Compound  Space group  System  Functional  Volume [Å³/atom]  measured
CsSbBr6  R-3  -  DFT-HSE06  39  -
AlCu  P6/mmm  -1.2% uniaxial strain along [1-100]  r²SCAN+D4  15  unstrained AlCu (C2/m): volume 14.03 Å³/atom (diffraction)
CsLaPbF₆  P3  -  SevenNet-0 (machine-learned potential)  18  -
BeCdO2  I-42d  at 6 GPa  CHGNet 0.3.0 (machine-learned potential)  10  -
TaRuAs  F4̄3m  -  DFT (LDA)  17  -
PbCd₂S₃  Imm2  -  DFT-PBEsol  28  -
SC16 GaAs  -  +3% strain applied along the [001] axis  Tersoff (force field)  21  unstrained GaAs (F-43m): volume 22.59 Å³/atom (diffraction)
Hg3ZnSeTe3  Pmm2  +1.6% biaxial strain in the (001) plane  DFT-PBEsol  32  -